Computed values

DFT (PBEsol) run on MnFe2Ni3 (P2/m) finished: lattice parameter along the a axis = 4.317 Å, lattice constant b = 2.461 Å, lattice constant c = 6.075 Å, mass density = 8.816 g/cm3, mean nearest-neighbour (NN) spacing = 2.449 Å, β (conventional cell) = 90.67 deg
DFT (PBEsol) run on Sc2O (P-3m1) finished: cell volume per atom = 15.2 Å^3/atom
HSE06 hybrid DFT run on SnGeBi2S5 (R3m) (remark: doubtful: the gap is so narrow that the bands may be crossed or inverted) finished: calculated minimum vertical band gap = 0.285 eV
vdW-DF run on SrRhZn (P-6m2) finished: calculated bandgap = 0.00 eV
AK13 run on cubic CaSiO3 perovskite (Pm-3m), +2% strain applied along the [001] axis finished: direction-averaged optical dielectric constant = 3.485, polarization-averaged long-wavelength refractive index = 1.867, signed birefringence (nε − nω) = 0.010; vs measured: unstrained CaSiO3 (wollastonite, P-1): refractive index 1.632 (at 589 nm, single listed value), size of the birefringence 0.0135 (single crystal, average value for the natural mineral)
r2SCAN meta-GGA run on NbVMo4 (Cmmm) finished: λ = 0.242, electron mean free path at 300 K = 17.09 nm
HSE06 hybrid DFT run on TaRu2Al (I-4m2) finished: E_form = -0.53 eV/atom
DFT (PBEsol) run on hcp Ir (P6_3/mmc) finished: elastic tensor component C33 = 666.2 GPa, elastic tensor component C44 = 107.6 GPa, Poisson's ratio (Hill) = 0.316, aggregate compressional wave velocity VP = 5.151 km/s, shear sound speed (polycrystalline) = 2.674 km/s, elastic Debye temperature θD = 368.7 K; vs measured: Ir (Fm-3m): Poisson's ratio 0.26; Ir (cubic, Fm-3m): Debye temperature 420 K; Ir (fcc, Fm-3m): longitudinal speed of sound 5380 m/s (293 K), transverse speed of sound 3050 m/s
rMS-RPBEl run on rhombohedral BaBiO3 (R-3) finished: DOS within ~0.2 eV of EF = 0.083 states/eV per atom
DFT (PBEsol) run on Sr2SnO4 (Cmce), -2% (100) biaxial strain (remark: without LO-TO splitting) finished: highest phonon wavenumber at q = 0 (without LO–TO splitting) = 750 cm⁻¹
PET-OMAD-S (machine-learned potential) run on Y2NBi (P4/nmm), -2% (110) biaxial strain (remark: without LO-TO splitting) finished: highest phonon wavenumber at q = 0 (without LO–TO splitting) = 516 cm⁻¹
HSE06 hybrid DFT run on Ba2Ta2O7 (Imma), cell parameters taken from Ba2Bi2O7 finished: lowest zone-centre optic mode frequency (negative when imaginary) = -244.2 cm⁻¹
MACE-MPA-0 (machine-learned potential) run on MnFe2Pd (I4/mmm) (remark: not the ground state; doubtful: it relaxed to a cell whose proportions differ from the given one's by over 8%) finished: isotropic shear modulus μ (Hill approximation) = 77.62 GPa, aggregate Young's modulus Y (VRH) = 197.4 GPa, elastic tensor component C11 = 245.7 GPa, elastic tensor component C12 = 129.9 GPa, elastic tensor component C13 = 104.5 GPa, elastic tensor component C33 = 165.6 GPa
r2SCAN meta-GGA run on HfZrCB (P4/mmm) finished: elastic Debye temperature θD = 529.3 K
DFT (PBEsol) run on α-ZnP2, +3% (001) biaxial strain (remark: doubtful) finished: direction-averaged optical dielectric constant = 10.40, polarization-averaged long-wavelength refractive index = 3.224; vs measured: unstrained ZnP2 (P41212): refractive index 3.28 (single crystal, at 632.8 nm, in the basal plane, 293 K)
r2SCAN meta-GGA run on MgTiAu2 (P63/mmc), on the lattice of MgScAu2 finished: calculated bandgap = 0.00 eV